DSH run on KRhSe2 in R-3m, +2% uniaxial strain along [0001] finished: calculated bandgap = 1.96 eV
HSE12s run on Mo2CrPtN in P4/mmm (remark: doubtful) finished: calculated bandgap = 0.00 eV
DFT-HSE06 run on Gd2O6W in I-42m, #121 finished: calculated bandgap = 5.22 eV
SCAN run on FeO6Sr2Zn in Fm-3m, #225, 3 GPa finished: calculated bandgap = 0.00 eV
r2SCAN+rVV10 run on NiCu2 in Cmcm finished: calculated bandgap = 0.00 eV
DFT-HSE06 run on AuC2HgTa4 in P-6m2, #187 finished: calculated bandgap = 0.00 eV
HSE06+D3 run on C14H24Si2 in C2/m, #12, 2 GPa finished: calculated bandgap = 5.51 eV
evGW0@r2SCAN run on BiF6NS2 in Cmmm, #65 finished: calculated bandgap = 5.61 eV
mBEEF run on AlLaS3 in R-3c, #167, under uniaxial strain of +3% in the [1-100] direction, other dimensions fixed (remark: doubtful: the cells may differ in a second way, such as a distortion that only some of them made, so their differences needn't come from the stated change) finished: calculated bandgap = 1.82 eV
PBE0 run on CaPb2Te3 in Immm, #71, uniaxial strain ε = -0.5% along [010] finished: calculated bandgap = 2.27 eV
DD-PBE0 run on HT-copper cyanide, in the AgCN lattice finished: calculated bandgap = 4.98 eV
HSE06@PBE run on α-silver antimony disulfide in C2/c, #15, +1.2% isotropic strain within the (100) plane finished: calculated bandgap = 2.17 eV [lab value: unstrained AgSbS2 (miargyrite, C2/c): band gap = 1.7 eV]
DFT-HSE06 run on Hg3S2Se2Zn in Cmm2, #35 finished: calculated bandgap = 0.66 eV
DFT-PBEsol run on lithium tetraselenophosphate in Pmn21, #31, -1.6% isotropic strain within the (010) plane finished: calculated bandgap = 1.83 eV
BEEF-vdW run on niobium monoarsenide in I41md, #109, uniaxial strain ε = -2.25% along [110] finished: calculated bandgap = 0.00 eV [lab value: unstrained NbAs (I41md): band gap = 0 eV (a metal, no gap)]
M06-HF run on monoclinic BiO3Sr, +1.5% isotropic strain within the (010) plane finished: calculated bandgap = 6.54 eV